{"formula": "FeBi2HfO6", "sg": "P21/c", "case": "(010) surface, 6.0 Å film", "xc": "r2SCAN meta-GGA", "net magnetic moment [μB/atom]": 0.40}
{"formula": "Zr2CrN3", "sg": "Immm", "xc": "HSE06 hybrid DFT", "net magnetic moment [μB/atom]": 0.45}
{"formula": "Ru₂Co₁₁NiZn₂", "sg": "I4/mmm", "xc": "r2SCAN meta-GGA", "net magnetic moment [μB/atom]": 1.43}
{"formula": "B2 GdAl", "sg": "Pm-3m", "case": "(110) surface, 7.6 Å film", "xc": "HSE06 hybrid DFT", "net magnetic moment [μB/atom]": 3.92}
{"formula": "Ni2SiO4", "sg": "Fd-3m", "xc": "DFT (PBEsol)", "net magnetic moment [μB/atom]": 0.57}
{"formula": "In₂MnHf₂S₆", "sg": "C2/m", "xc": "DFT (PBEsol)", "net magnetic moment [μB/atom]": 0.45}
{"formula": "MoMn₂Al", "sg": "Fm3̄m", "xc": "PBEsol+SOC", "remark": "doubtful", "net magnetic moment [μB/atom]": 1.07}
{"formula": "Eu2PI", "sg": "R-3m", "case": "(11-20) surface, 6.4 Å film", "xc": "HISS", "net magnetic moment [μB/atom]": 3.50}
{"formula": "Ti₅Ru₆As", "case": "(001)-oriented film, thickness t ≈ 13 Å (ordered-cell indices), Mn substitution at the outermost Ti sites", "xc": "HSE12s", "net magnetic moment [μB/atom]": 0.80}
{"formula": "Mo2IrNiGe2", "sg": "P-4m2", "case": "(001) surface, 12.6 Å film", "xc": "DFT (PBEsol)", "net magnetic moment [μB/atom]": 0.16}
{"formula": "CeTeCl", "case": "(001) film, about 8 Å thick", "xc": "DFT-LDA", "net magnetic moment [μB/atom]": 0.33}
{"formula": "NpAl4", "sg": "Imma", "case": "(100) surface, 4.4 Å film", "xc": "r2SCAN meta-GGA", "remark": "not the ground state; doubtful", "net magnetic moment [μB/atom]": 0.92}
{"formula": "Mn₄FePtNi₄", "case": "(110)-oriented film, approximately 9 Å thick, indexed in the unit cell of the ordered structure", "xc": "DFT (PBEsol)", "net magnetic moment [μB/atom]": 2.15}
{"formula": "Rh3CoAl4", "sg": "P4/mmm", "xc": "v2-sregTM", "net magnetic moment [μB/atom]": 0.05}
{"formula": "LiFeAl₂O₆", "sg": "C2/m", "xc": "HSE06 hybrid DFT", "remark": "not the ground state", "net magnetic moment [μB/atom]": 0.30}
{"formula": "MnNiSe2", "sg": "P-3m1", "case": "(10-10) surface, 6.3 Å film", "xc": "r2SCAN+rVV10", "net magnetic moment [μB/atom]": 1.47}
{"formula": "NbFeNi₂", "sg": "I4/mmm", "case": "(1 0 0) slab, d_slab = 9.0 Å", "xc": "HSE06 hybrid DFT", "net magnetic moment [μB/atom]": 0.64}
{"formula": "Mn2FeSn", "sg": "Cmcm", "xc": "DFT (PBEsol)", "net magnetic moment [μB/atom]": 1.27, "experimental value": "Mn2FeSn (alloy, P63/mmc): saturation moment per atom = 1.045 μB (5 K, neutron powder diffraction)"}
{"formula": "FeCoPtNi", "sg": "R3m", "case": "(112̄0) slab, d_slab = 6.5 Å", "xc": "r2SCAN meta-GGA", "net magnetic moment [μB/atom]": 1.56}
{"formula": "Co₃Al₄", "sg": "R3m", "case": "(112̄0) slab, d_slab = 5.4 Å", "xc": "r2SCAN meta-GGA", "net magnetic moment [μB/atom]": 0.70}
{"formula": "Fe₄Co₃Pd", "sg": "I4/mmm", "case": "(1 0 0) slab, d_slab = 7.7 Å", "xc": "HSE06 hybrid DFT", "net magnetic moment [μB/atom]": 2.35}
{"formula": "Ti2FeAl3", "sg": "P63/mmc", "case": "(10-10) surface, 8.7 Å film", "xc": "r2SCAN meta-GGA", "net magnetic moment [μB/atom]": 0.55}
{"formula": "Fe₉PtPd₂", "sg": "P3̄m1", "xc": "r2SCAN meta-GGA", "net magnetic moment [μB/atom]": 2.25}
{"formula": "La5P4As", "case": "(001) film, about 11 Å thick ({110} on the underlying cubic axes), with Nd for the outermost La", "xc": "DFT (PBEsol)", "net magnetic moment [μB/atom]": 0.64}
{"formula": "SmPtSi", "sg": "I4₁md", "xc": "r2SCAN meta-GGA", "net magnetic moment [μB/atom]": 1.85}
{"formula": "Rb2AgNiF6", "sg": "Fm-3m", "xc": "DFT (PBEsol)", "net magnetic moment [μB/atom]": 0.10}
{"formula": "HfRhCoGa", "sg": "F4̄3m", "xc": "r2SCAN meta-GGA", "net magnetic moment [μB/atom]": 0.25}
{"formula": "Co2NiAl", "sg": "R3m", "case": "(11-20) surface, 6.4 Å film", "xc": "r2SCAN meta-GGA", "net magnetic moment [μB/atom]": 1.01}
{"formula": "Heusler NbCo₂Al", "case": "(1 1 0) slab, d_slab = 8.3 Å", "xc": "SOGGA", "net magnetic moment [μB/atom]": 0.07}
{"formula": "Co₂Pt₄CuAl", "sg": "Cm", "xc": "HSE06 hybrid DFT", "net magnetic moment [μB/atom]": 0.63}
{"formula": "Al2Rh2Ni3Ag", "sg": "P-4m2", "xc": "r2SCAN meta-GGA", "net magnetic moment [μB/atom]": 0.20}
{"formula": "double perovskite Ca₂CoTeO₆", "case": "(0 1 0) slab, d_slab = 11.2 Å", "xc": "rMS-RPBEl", "net magnetic moment [μB/atom]": 0.40}